Calculated properties

tetragonal V2ScO4 in I41/amd was studied in r2SCAN+U, where its volume equals 11 Å³/atom.

Within DFT-r2SCAN, orthorhombic Ti2Zn3O7 in Cmc21 is found to have a volume of 10 Å³/atom.

Within DFT-HSE06, MgFe2PdO6 in R3 is found to have a volume of 10 Å³/atom.

monoclinic Nb5Sr3O15 in C2/m was studied in DFT-r2SCAN, where its volume equals 14 Å³/atom.

Within r2SCAN+U, monoclinic NbMnLaCaO6 in Pc is found to have a volume of 13 Å³/atom.

orthorhombic CoHfGe in Pnma was studied in DFT-r2SCAN, where its volume equals 15 Å³/atom.

Within r2SCAN+rVV10, Zn2GeSiP4 in I-4 is found to have a volume of 19 Å³/atom.

Within r2SCAN+rVV10, BaAg in Pnma is found to have a volume of 35 Å³/atom. Experimentally, it has a volume of 35.86 Å³/atom (diffraction).

Within DFT-r2SCAN, orthorhombic Er3AsS2 in Immm is found to have a volume of 21 Å³/atom.

orthorhombic Pt2Nb in Immm was studied in DFT-PBEsol, where its volume equals 16 Å³/atom. Experiment gives it a volume of 15.60 Å³/atom (diffraction).

La6Al11NbO28 in C2 was studied in DFT-r2SCAN, where its volume equals 12 Å³/atom.

Within DFT-r2SCAN, tetragonal Pd12Mn3Ta in P4/mmm is found to have a volume of 15 Å³/atom.

orthorhombic In2NiTb in Cmcm was studied in r2SCAN+rVV10, where its volume equals 20 Å³/atom.

CsPt2S3 in R-3m was studied in DFT-r2SCAN, where its volume equals 26 Å³/atom.

Within DFT-HSE06, CaTi4N6 in Cmcm is found to have a volume of 10 Å³/atom.

Within r2SCANh, orthorhombic strontium tellurate in Pbcn is found to have a volume of 15 Å³/atom. Measurements on SrTeO4 (Pbcn) find a volume of 15.40 Å³/atom (295 K, diffraction).

Within r2SCAN+rVV10, Sc2BiO in P4/nmm is found to have a volume of 19 Å³/atom.

rhombohedral BiGeTe3 in R-3 was studied in r2SCAN+D4, where its volume equals 34 Å³/atom.

monoclinic NiMgAs2O7 in P21/c was studied in r2SCAN+U, where its volume equals 12 Å³/atom.

Within DFT-r2SCAN, rhombohedral TiSc3O6 in R-3 is found to have a volume of 12 Å³/atom.

orthorhombic Ga3PdSr in Cmcm was studied in DFT-r2SCAN, where its volume equals 20 Å³/atom.

Within DFT-r2SCAN, tetragonal VHfSi in P4/nmm is found to have a volume of 16 Å³/atom.

Within DFT-r2SCAN, orthorhombic Mg3K2SiP4 in C222 is found to have a volume of 24 Å³/atom.

Within DFT-r2SCAN, Ag3VO4 in I-42m is found to have a volume of 15 Å³/atom. Experimentally, Ag3VO4 (C2/c) has a volume of 14.58 Å³/atom (100 K, diffraction).